Simulation summary

When stishovite (SiO2) (space group P42/mnm) (+2.4% uniaxial strain along [110], other dimensions held) is calculated with GW (G0W0@PBE), the calculated band gap is 7.41 eV. As measured, unstrained SiO2 (P42/mnm) has an optical gap of 8.75 eV (single crystal, 290 K, optical absorption threshold).
When an ultrathin sheet of WTeO6 is calculated with GGA-PBEsol (remark: doubtful), the E_vac − EF is 9.54 eV.
When HfZrW2S8 (space group C2/m, no. 12) is calculated with GGA-PBE, the E_form is -0.96 eV/atom.
When In4P3As (space group Cm, no. 8) is calculated with GFN1-xTB (tight binding), the isotropic shear modulus μ (Hill approximation) is 22.32 GPa, the Young's modulus E in the Hill approximation is 59.95 GPa, the νH is 0.343, the estimated Vickers hardness (empirical correlation) is 3.370 GPa, the longitudinal sound velocity vl (polycrystalline) is 4.394 km/s and the aggregate shear-wave velocity VS is 2.148 km/s.
When Li2SrTa2Te7 (space group I4/mmm) is calculated with GGA-PBE, the electronic DOS in a window of about ±0.4 eV centered on the Fermi energy is 0.475 states/eV per atom.
When Ti2PtCu (space group P4/mmm) is calculated with GGA-PBE (remark: doubtful), the Fermi velocity averaged over the Fermi surface is 2.491 10⁵ m/s.
We ran PBE+D3(BJ) on Li2As3 (space group C2/m, no. 12) and found that its calculated Eg^dir is 0.538 eV.
When Zr2Ir (space group I4/mcm, no. 140) is calculated with r²SCAN, the calculated band gap is 0.00 eV. When it is measured, the band gap is 0 eV (a metal, no gap).
We ran rSCAN on Tl2SnPbI6 (space group P4/mmm) (remark: doubtful: it includes the strain energy of another functional's geometry) and found that its E_form is -0.68 eV/atom.
We ran GGA-PBEsol on SiSn (space group P-3m1, no. 164) and found that its atomic volume is 27.2 Å³/atom.
We ran GGA-PBEsol on Ga5AlP5Sb (space group P3m1, no. 156) (remark: without LO-TO splitting) and found that its highest-frequency Γ mode without LO–TO splitting is 431 cm-1.
When GeSiO4 (space group Cmmm, no. 65) (3 GPa) is calculated with PBE0@PBE, the calculated band gap is 5.97 eV.
We ran GGA-PBEsol on GaAlN2 (space group P3m1, no. 156) (+1.6% isotropic strain within the (0001) plane) and found that its lattice constant a is 3.197 Å, its lattice parameter c is 10.10 Å, its calculated density is 4.635 g/cm3, its mean distance to the closest neighbouring atom is 1.923 Å, its minimum distance from Al to its nearest neighbors is 1.901 Å and its largest Al–ligand distance in the first coordination shell is 1.929 Å.
We ran r²SCAN on HfZr (space group P-6m2) (-1% biaxial strain in the (0001) plane) and found that its atomic volume is 22.6 Å³/atom.
We ran PET-OMAD-S (machine-learned potential) on W3MoO12 (space group P4, no. 75) (-2% isotropic strain within the (001) plane) and found that its atomic volume is 13.2 Å³/atom.
When Cs2AgInCl6 double perovskite (space group Fm-3m) (+1.5% biaxial strain in the (001) plane) is calculated with GGA-PBEsol, the elastic strain energy is 1.762 meV atom⁻¹ and the ⟨σ∥⟩ (tension positive) is 0.627 GPa.